crystal  symmetry  case  experiment  method  result
PtHgSi  F-43m  -  -  SevenNet-l3i5 (machine-learned potential)  volume 19.6 Å³/atom
In₂GaAlO₆  R3  -  -  SevenNet-0 (machine-learned potential)  formation energy -1.98 eV atom⁻¹
tetrataenite (NiFe)  -  at 6 GPa  NiFe (P4/mmm) at ambient pressure: volume = 11.49 Å³/atom (diffraction)  PBE  volume 11.0 Å³/atom
Pb₂MgS₂Se  P-3m1  +1% biaxial strain in the (0001) plane  -  rev-vdW-DF2  calculated minimum direct energy gap 0.840 eV